Simulation summary

According to SevenNet-0 (machine-learned potential), KNaTa2O6 in P4/mmm (+1.2% biaxial strain in the (110) plane) has an E(ε) − E(0) of 4.035 meV per atom and an average in-plane stress (tensile positive) of 4.128 GPa. At the DFT (PBEsol) level, θ-TaN in P-6m2 (+1% biaxial strain in the (0001) plane) shows a V/N of 10.8 A^3/atom. Experiment gives unstrained TaN (P-6m2) a volume of 10.78 Å³/atom (diffraction). At the MACE-MPA-0 (machine-learned potential) level, Mo3N4Ti in P-3m1 shows a bulk elastic modulus of 395 GPa. At the PET-OMat-S (machine-learned potential) level, As2CoFeNa2 in P-4m2 (remark: without LO-TO splitting) shows a highest-frequency Γ mode without LO–TO splitting of 280 1/cm. According to PET-MAD-S 1.6+D3(BJ) (machine-learned potential), PbSe4SnZn in I-4 (remark: without LO-TO splitting) has a highest-frequency Γ mode without LO–TO splitting of 228 1/cm. At the MACE-MPA-0 (machine-learned potential) level, ordered PtGe0.4Si0.6 in C2/m shows a lowest optical phonon frequency at Γ (imaginary shown as negative) of -40.78 1/cm. At the DFT (PBE) level, O3PbTi in Pm-3m (in the unit cell of PbZrO3) (remark: doubtful) shows a hole conductivity effective mass (directional harmonic mean) of 1.792 mₑ. At the DFT (PBEsol) level, ClLiNNb in P-6m2 (at a pressure of 12 GPa) shows a N(E) within ~0.2 eV of EF of 0.496 states/eV per atom. At the DFT (PBE) level, HgIn in R-3m shows a lattice parameter a of 3.683 Å, a c-axis lattice parameter of 13.96 Å, a mass density of 9.579 g/cm3, an avg. NN distance rNN of 3.153 Å, a shortest bond length from In to its first coordination sphere of 3.153 Å and a largest In–ligand distance in the first coordination shell of 3.153 Å. As measured, HgIn (R-3m) has a = 3.592, c = 13.072 Å (diffraction). At the DFT (PBEsol) level, AuCu2Ni6Sn3 in Immm (-2% equibiaxial strain in (100)) shows a lattice parameter a of 4.107 Å, a length of lattice vector b of 6.443 Å, a c-axis lattice parameter of 11.84 Å, a mass density of 10.94 g/cm3, an avg. NN distance rNN of 2.508 Å and a shortest bond length from Cu to its first coordination sphere of 2.500 Å. At the DFT (PBE) level, ordered SrHf0.5Zr0.5O3 in Pmm2 (remark: doubtful) shows a hole conductivity effective mass (directional harmonic mean) of 1.352 mₑ. According to DFT (PBEsol), CoCuPt in P3m1 has a V/N of 12.6 A^3/atom. According to DFT (PBE), TiSiC2 in P-4m2 has a formation energy of -0.07 eV/atom. At the r2SCAN meta-GGA level, scrutinyite-type O2Sn (uniaxial strain ∥ [100]: -1.5%) shows an E(ε) − E(0) of 1.283 meV per atom and a uniaxial normal stress (compression negative) of -2.238 GPa. According to r2SCAN meta-GGA, GaIn2Sb3 in P3m1 has a lowest optical phonon frequency at Γ (imaginary shown as negative) of 35.92 1/cm. At the vdW-DF-cx level, O9Sn2Sr3Zr in Pmm2 (remark: doubtful) shows a formation energy of -2.86 eV/atom. At the TPSS level, α-Si2Sr (-3% equibiaxial strain in (111)) shows a calculated Eg of 0.00 eV. When unstrained Si2Sr (Si2Sr type, P4332) is measured, the band gap is 0.04 eV (thermal gap from carrier density at 180-300 K, Hall carrier density). According to DFT (PBEsol), ordered CsPbCl1.5Br1.5 in P-4m2 has a lattice parameter a of 5.748 Å, a c-axis lattice parameter of 11.52 Å, a mass density of 4.478 g/cm3 and an avg. NN distance rNN of 3.087 Å. According to MACE-MPA-0 (machine-learned potential), GeSi5 in C2/m (-1.5% uniaxial strain along [010]) has an E(ε) − E(0) of 1.963 meV per atom and a uniaxial normal stress (compression negative) of -1.981 GPa. At the DFT (PBEsol) level, Cr4MgO8 in F-43m (alternating spin-up and spin-down (001) planes) (remark: doubtful) shows a N(E) within ~0.4 eV of EF of 0.628 states/eV per atom. At the MACE-MPA-0 (machine-learned potential) level, RuCo2NiSi4 in R-3m (-2.4% uniaxial strain along [11-20]) shows an E(ε) − E(0) of 2.370 meV per atom and a uniaxial normal stress (compression negative) of -2.836 GPa. According to r2SCAN meta-GGA, O6SeTe in Pmma (remark: doubtful) has a N(E) within ~0.4 eV of EF of 0.440 states/eV per atom. At the DFT (PBE) level, spinel CdIn2O4 in Fd-3m shows a V/N of 14.4 A^3/atom. As measured, CdIn2O4 (Fd-3m) has a volume of 13.75 Å³/atom (diffraction). According to WC, CoPt3Si4 in P2_1/m has a calculated Eg of 0.00 eV.